According to rVV10, AlInCl$_{6}$ (C2) (+1% biaxial strain in the (001) plane) has a cell volume per atom of 25.1 Å3/atom. At the GAM level, CsScCdCl6 (P312) (remark: doubtful: it includes the strain energy of another functional's geometry) shows an E$_{f}$ of -1.74 eV atom⁻¹. At the HSE06 hybrid DFT level, Ga$_{2}$InSc$_{3}$N$_{6}$ (P3m1) shows a theoretical bandgap energy of 1.64 eV. According to PET-MAD-S 1.6 (machine-learned potential), TaP (I4$_{1}$md) (-3.6% uniaxial strain along [001]) has a cell volume per atom of 15.4 Å3/atom. According to DFT (PBEsol), PdBaH$_{6}$ (R$\bar{3}$m) (remark: without LO-TO splitting) has a highest phonon wavenumber at q = 0 (without LO–TO splitting) of 1960 cm^-1. According to PET-OMat-S (machine-learned potential), Ti2Ni2GeSi (R3m) has an E$_{f}$ of -0.71 eV atom⁻¹. At the r2SCAN meta-GGA level, Al5As3Sb2 (I-4m2) shows a theoretical smallest direct gap of 1.328 eV. At the HSE06 hybrid DFT level, HfTeH$_{2}$ (R3m) shows an E$_{f}$ of -0.61 eV atom⁻¹. At the DFT (PBEsol) level, LiYPtSi (F-43m) shows an E$_{f}$ of -0.85 eV atom⁻¹. At the HSE06+D3 level, ClF (P2$_{1}$/c) (at 6 GPa) shows a cell volume per atom of 15.3 Å3/atom. According to DFT (PBEsol), CdMgSeS (I4$_{1}$md) has a theoretical bandgap energy of 0.49 eV. According to DFT (PBEsol), SnZnV$_{4}$C$_{2}$ (P$\bar{6}$m2) has a cell volume per atom of 12.4 Å3/atom. At the MACE-MPA-0 (machine-learned potential) level, Zn$_{3}$MgO$_{4}$ (P$\bar{4}$m2) shows a cell volume per atom of 12.4 Å3/atom. At the PET-OMat-S (machine-learned potential) level, Tl$_{5}$P$_{3}$S$_{3}$ (Pmm2) shows a VRH shear modulus G of 12.70 GPa, a VRH-averaged elastic modulus E of 32.82 GPa, a Γ-point frequency of the computational cell's topmost phonon branch of 301.6 cm^-1, a Poisson's ratio from the Hill-averaged bulk and shear moduli of 0.292, an aggregate compressional wave velocity V$_{P}$ of 2.661 km/s and a v$_{t}$ (polycrystal) of 1.441 km/s. According to HISS, GaCdPSe (R3m) has a cell volume per atom of 23.7 Å3/atom. According to DFT (PBEsol), Al$_{3}$Ir (Cmcm) has a density of states within about 0.2 eV of the Fermi energy of 0.221 states/eV per atom. According to HISS, Y2LaNi (P4mm) has a theoretical bandgap energy of 0.00 eV. At the r2SCAN meta-GGA level, AlCdSbS (R3m) shows a hole effective mass (harmonic mean over directions) of 0.230 m₀. According to DFT (PBEsol), CrTi$_{2}$ (Cmcm) (-1% biaxial strain in the (001) plane) has a cell volume per atom of 14.5 Å3/atom. When PbF4 (I4/mmm) is measured, the volume is 14.48 Å³/atom (diffraction). At the DFT-LDA level, PbF4 (I4/mmm) shows a cell volume per atom of 13.2 Å3/atom. According to r2SCAN meta-GGA, AlPS$_{3}$Se (P1) (+1.6% biaxial strain in the (001) plane) has a cell volume per atom of 24.2 Å3/atom. At the DFT (PBEsol) level, Ge$_{2}$SSe (I4$_{1}$/amd) (at 2 GPa) (remark: without LO-TO splitting) shows a highest phonon wavenumber at q = 0 (without LO–TO splitting) of 200 cm^-1. At the DFT (PBEsol) level, CdZn3S4 (R3m) (at 1.5 GPa) shows a static k value of 9.0. According to HSE06 hybrid DFT, AlLiS$_{2}$ (R$\bar{3}$m) has a theoretical bandgap energy of 2.92 eV.